DFT results

r2SCAN+rVV10 gives Li2AgP (C2/c) a net magnetic moment of 0.0 μB/atom.
Boltzmann equation in PET-MAD (on a structure that the potential relaxed and DFT didn't) gives HfS3 (P21/m) (temperature: 300) a mean lattice thermal conductivity at 300 K by the Boltzmann equation in a learned potential of 10.70 W/(m K), a lattice thermal conductivity in its best direction at 300 K by the Boltzmann equation in a learned potential of 22.00 W/(m K), a lattice thermal conductivity in its worst direction at 300 K by the Boltzmann equation in a learned potential of 0.70 W/(m K), a ratio of the best direction's lattice thermal conductivity to the worst's at 300 K by the Boltzmann equation in a learned potential of 30.15, a mean lattice thermal conductivity with one isotope of each element at 300 K by the Boltzmann equation in a learned potential of 10.80 W/(m K) and a mean width of the phonons, as a share of their frequency, at 300 K by the Boltzmann equation in a learned potential of 1.3 %.
r²SCAN gives KGaSnO4 (P21/m) (temperature: 300) a lattice thermal conductivity in its best direction at 300 K by the Boltzmann equation in r2SCAN of 6.70 W/(m K), a mean lattice thermal conductivity with one isotope of each element at 300 K by the Boltzmann equation in r2SCAN of 5.29 W/(m K), a share of the heat-carrying phonons' scattering that is by four-phonon collisions at 300 K by the Boltzmann equation in r2SCAN of 8 % and a free path beyond which half of the heat is carried at 300 K by the Boltzmann equation in r2SCAN of 20.1 nm.
phonons alone in PBEsol, at 300 K gives HfTiRu2 (Fm-3m) a mean free path of electrons at 300 K of 43.8 nm.
PBEsol, quasi-harmonic to first order gives Ho2AlGe2 (P4/mbm) a mean linear thermal expansion at 300 K by PBEsol of 14.4 10⁻⁶/K, a mean linear thermal expansion from 300 to 1000 K by PBEsol of 15.2 10⁻⁶/K, a mean Grüneisen parameter at 300 K by PBEsol of 1.86 and a thermal pressure coefficient at 300 K by PBEsol of 3.66 MPa/K.
PBEsol with the coupling to phonons predicts that BaCu2P2 (I4/mmm) has a Sommerfeld coefficient γ of 8.62 mJ/(mol K²).
r²SCAN gives MgSc2O4 (R3m) a volume of 12 Å³/atom.
r²SCAN gives rhombohedral BN a volume of 9 Å³/atom. Experiment gives BN (F-43m) a volume of 5.91 Å³/atom (diffraction).
r²SCAN gives Li6BeSi2 (P-6m2) a formation energy of -0.2 eV/atom.
HSE gives MgGa2Te4 (I-4) a calculated band gap of 2.2 eV.
HSE06, on the structure from r2SCAN+rVV10, of the electrons alone gives rhombohedral GeTe a refractive index in HSE06 of 5.645 and a birefringence in HSE06 of 0.646. Measurements on it find a refractive index of 6.
r2SCAN+rVV10 gives ZrCl (P4/nmm) a net magnetic moment of 0.0 μB/atom.
r2SCAN+rVV10 predicts that RbCu6P2 (P4/mmm) has a spin polarisation of the current, negative for the minority spin of 0.0 %, a root-mean-square Fermi velocity of 6.13 10⁵ m/s, a lowest plasma frequency of any direction of 1.09 eV, a resistivity times mean free path of 16.2 10⁻¹⁶ Ω m², a resistivity times mean free path, along the best axis of 11.1 10⁻¹⁶ Ω m² and a resistivity times mean free path, along the worst axis of 259.1 10⁻¹⁶ Ω m².
linear response in PBEsol predicts that ScIr3B (Pm-3m) has an electron-phonon coupling λ of 0.34.
RPBE against the same mixture gives KNa(NO2)2 (C2/m) (compare: mixture) an energy in RPBE above the mixture of its competing phases of 2 meV per atom.
GGA-PBEsol predicts that half-Heusler MgPtSb (F-43m) has a density of 9.16 g/cm³ and a states at Fermi level of 0.42 per eV per atom.
r2SCAN+rVV10 predicts that RbAl3Te5 (Cm) has a formation energy of -0.7 eV/atom.
r²SCAN predicts that BaSi2O4(OH)2·2H2O (P21/c) has a volume of 10 Å³/atom. Experiment gives it a volume of 10.32 Å³/atom (diffraction).
PBEsol, at 300 K with vibrations predicts that Hf2Zr3Ir3N (P63/mcm) has a volume at 300 K with vibrations by PBEsol of 16.77 Å³ per atom.
anisotropic Eliashberg theory in PBEsol predicts that BaInGe (P3m1) has a superconducting temperature by anisotropic Eliashberg theory of 2.2 K.
r2SCAN+rVV10, averaged at 300 K gives PbInI5 (P4/n) a mean hole mass of 0.42 mₑ.
GGA-PBE gives BaYSi4 (P6/mmm) (wavelength: 633, thickness: 10) a chroma C* of 5, a share of sunlight that a flat surface absorbs of 35 %, a transmittance of daylight through a film 10 nm thick of 30 %, a width of the hyperbolic range of photon energy of 0.01 eV and a contrast of the reflectance between polarisations at 633 nm of 28 points.
GGA-PBEsol gives AgCu2S2 (P-421m) (wavelength: 633, thickness: 200) a least plasma energy over polarisations of 1.94 eV, a ratio of the second-greatest to the greatest of the three principal plasma energies of 0.90, a reflectance at 633 nm of 17 %, a plasmonic quality −ε1/ε2 at 633 nm of 0.00, a lightness L* of 53 and a redness a* of -3.
r²SCAN gives Cs4UO5 (I4/m) a formation energy of -2.4 eV/atom.